First-principles data

formula	space group	system	method	remark	result	experiment
Ti2AlCuO6	R3, No. 146	under biaxial strain of -1.5% in the (0001) plane	PET-MAD-S 1.6 (machine-learned potential)	-	energy relative to the unstrained cell 6.492 meV/atom; mean in-plane stress, positive in tension -7.044 GPa	-
zinc blende CaS	-	-	GGA-PBE	-	energy relative to the rocksalt structure 264.4 meV/atom	-
BaMnSb2	I4/mmm	-0.75% uniaxial strain along [001]	GGA-PBEsol	-	largest spin moment on one atom 3.608 μB; energy relative to the unstrained cell 0.200 meV/atom; uniaxial stress, positive in tension -0.329 GPa	BaMnSb2 (I4/mmm): ordered moment 3.95 μB (for Mn, at 4 K, by neutron diffraction, on a single crystal)
In2PAs	I-42d, No. 122	+1.5% strain applied along the [001] axis	HSE06 hybrid DFT	-	calculated smallest direct gap 0.601 eV	-
CuLi4AsF3	P6/mmm, No. 191	1.5 GPa	GGA-PBEsol	-	volume 12.2 Å³ per atom	-
NbSi4C3Ge2	P3m1, No. 156	6 GPa	GGA-PBEsol	-	lattice constant a 2.987 Å; lattice constant c 16.97 Å; density 4.895 g/cm³; mean distance to the nearest neighbour 2.048 Å; shortest distance from C to its first shell of neighbours 1.824 Å; longest distance from C to its first shell of neighbours 1.905 Å	-
AlMn6Si	Pm-3, No. 200	-	DFT-LDA	-	density of states within about 0.2 eV of the Fermi level 1.496 states/eV per atom; spin polarisation near the Fermi level 23.35 %; largest spin moment on one atom 0.337 μB	-
YSc2AlN4	R3m	-	PET-MAD-S 1.6+D3(BJ) (machine-learned potential)	-	volume 11.2 Å³ per atom	-
rock salt TiN	Fm-3m, No. 225	-	GGA-PBE	-	density of states within about 0.2 eV of the Fermi level 0.424 states/eV per atom; mean Fermi velocity 7.038 10⁵ m/s; shear modulus (Hill average) 186.8 GPa; Young's modulus (Hill average) 458.0 GPa; elastic constant C11 579.7 GPa; elastic constant C12 128.2 GPa	shear modulus 192 GPa (cubic), Young's modulus 343 GPa, C11 625 GPa (cubic), C12 165 GPa (cubic)
Fe6LuGe3Si3	P-6m2, No. 187	AFM, alternating (0001) planes	r2SCAN meta-GGA	doubtful: it includes the strain energy of another functional's geometry	energy relative to the ferromagnetic start -28.31 meV per Fe atom	-
V2W3C2N3	Pm	+3% biaxial strain in the (001) plane	DFT-LDA	doubtful	energy relative to the unstrained cell 46.52 meV/atom	-
Hf3GeO8	P-4m2, No. 115	-	DFT-LDA	-	calculated smallest direct gap 1.235 eV	-